Calculated properties

With HSE06, we obtain for TlBaVO4 (Pnma) a calculated direct band gap of 4.86 eV. With HSE06, we obtain for reidite (ZrSiO4) (I41/a) a calculated direct band gap of 6.08 eV and a calculated SOC-corrected band gap of 5.97 eV. When ZrSiO4 (I41/amd) is measured, the band gap is 7.1 eV (estimate from synchrotron-excited luminescence spectra). With HSE06, we obtain for RbZnBr3 (C2/c) a calculated direct band gap of 4.29 eV. With HSE06, we obtain for ordered Ga0.2Al0.8Sb (Imm2) a calculated direct band gap of 1.81 eV, a calculated SOC-corrected band gap of 1.35 eV, a crystal density of 4.46 g/cm3 and an energy above the lowest-energy combination of other phases of 2 meV/atom. In the lab, Ga0.2Al0.8Sb (alloy, F-43m) shows a band gap of 1.49 eV (300 K, cast ingot, p-type 8.6e17 to 2.8e18 cm-3, optical). With HSE06, we obtain for Hf2Ru3Sb2 (R3m) a calculated direct band gap of 1.26 eV and a calculated SOC-corrected band gap of 1.07 eV. Calculations on elpasolite Rb2NaSmF6 with HSE06 (remark: 4f levels left out) yield a calculated direct band gap of 8.60 eV. Calculations on rhombohedral Bi2Se3 with HSE06 yield a calculated direct band gap of 0.82 eV and a calculated SOC-corrected band gap of 0.09 eV. When it is measured, the band gap is 0.3 eV (298 K) and the band gap is 0.27 eV (tetradymite, 298 K). Calculations on ordered Ag2Te0.5S2.5 (P1) with HSE06 yield a calculated direct band gap of 0.66 eV. With HSE06, we obtain for Cd3BeS4 (I-42m) a calculated direct band gap of 2.71 eV and a calculated SOC-corrected band gap of 2.68 eV. Calculations on AgAlP2Se6 (C2) with HSE06 yield a calculated direct band gap of 2.28 eV and a calculated SOC-corrected band gap of 1.98 eV. As measured, AgAlP2Se6 (monoclinic) has a band gap of 2.42 eV. With r2SCAN, we obtain for Rb2TiSi6O15 (Cc) a calculated direct band gap of 4.16 eV. With HSE06, we obtain for ordered Ba0.5Sr0.5TiO3 (I4mm) a calculated direct band gap of 3.34 eV and a calculated SOC-corrected band gap of 3.34 eV. Experiment gives Ba0.5Sr0.5TiO3 (alloy, Pm-3m) an optical gap of 3.05 eV (film, spin-coated at 5500 rpm on Si, annealed at 850 C, Tauc plot from reflectance). Experiment gives Ba0.5Sr0.5TiO3 (alloy, Pm-3m) a smallest direct gap of 3.96 eV (film, optical transmittance). Calculations on YRuO3 (Pnma) with HSE06 yield a calculated direct band gap of 1.83 eV. Measurements on it find a band gap of 0.07 eV (temperature dependence of resistivity). With HSE06, we obtain for CaGa2Ge2O8 (C2/c) a calculated direct band gap of 5.05 eV. Calculations on Li2B2Se5 (Cmcm) with HSE06 yield a calculated direct band gap of 2.76 eV and a calculated SOC-corrected band gap of 2.76 eV. Calculations on ZrW2O8 (P-3m1) with HSE06 yield a calculated direct band gap of 5.01 eV. Measurements on ZrW2O8 (P213) find a band gap of 4.0 eV. Calculations on CsSCN (Pnma) with HSE06 yield a calculated direct band gap of 5.45 eV. Calculations on ordered Mg0.25Zn0.75S (P-43m) with HSE06 yield a calculated direct band gap of 3.58 eV. When Mg0.25Zn0.75S (alloy, P63mc) is measured, the band gap is 3.95 eV (film, 300 K, optical transmission). Calculations on Al2GeTe (I-42d) with HSEsol yield a calculated direct band gap of 1.53 eV, a calculated SOC-corrected band gap of 1.37 eV, a crystal density of 4.02 g/cm3 and an energy above the lowest-energy combination of other phases of 0 meV/atom. Calculations on Ra4ZrO6 (R-3c) with HSE06 yield a calculated direct band gap of 3.83 eV. With HSE06, we obtain for BaYCuS3 (Cmcm) a calculated direct band gap of 2.37 eV. With HSE06, we obtain for SrInGeH (P3m1) a calculated direct band gap of 1.22 eV. Calculations on Sc11Ta3O24 (P1) with HSE06 yield a calculated direct band gap of 5.48 eV and a calculated SOC-corrected band gap of 5.43 eV. Calculations on CuCd2AlS4 (Pmn21) with HSE06+D3 yield a calculated direct band gap of 2.51 eV, a calculated SOC-corrected band gap of 2.50 eV, a crystal density of 4.38 g/cm3 and an energy above the lowest-energy combination of other phases of 12 meV/atom. Calculations on La2ZnO4 (Pnma) with HSE06 yield a calculated direct band gap of 4.40 eV and a calculated SOC-corrected band gap of 4.35 eV. Calculations on zinc-blende InP with HSE06+D3 yield a calculated direct band gap of 1.59 eV, a calculated SOC-corrected band gap of 1.56 eV, a crystal density of 4.89 g/cm3 and an energy above the lowest-energy combination of other phases of -197 meV/atom. In experiments on it, the band gap is 1.42 eV (zincblende), the band gap is 1.35 eV (300 K) and the density is 4810 kg/m³ (zincblende, 298 K). Calculations on Ca4TbO(BO3)3 (Cm) with HSE06 (remark: 4f levels left out) yield a calculated direct band gap of 6.23 eV. With r2SCANh, we obtain for BaCaLaBiO6 (P42/nnm) a calculated direct band gap of 3.88 eV, a calculated SOC-corrected band gap of 3.81 eV, a crystal density of 6.76 g/cm3 and an energy above the lowest-energy combination of other phases of 18 meV/atom. With HSE06, we obtain for Ge2As2Te5 (P-3m1) a calculated direct band gap of 0.60 eV and a calculated SOC-corrected band gap of 0.37 eV. With HSE06, we obtain for CaWO4 (P2/c) a calculated direct band gap of 5.13 eV. With SCAN, we obtain for GaPO4 (C2221) a calculated direct band gap of 5.23 eV and a calculated SOC-corrected band gap of 5.23 eV. In the lab, GaPO4 (P3121) shows a band gap of 7.1 eV. With HSE06, we obtain for CuHg2InTe4 (Pmn21) a calculated direct band gap of 0.49 eV and a calculated SOC-corrected band gap of 0.24 eV.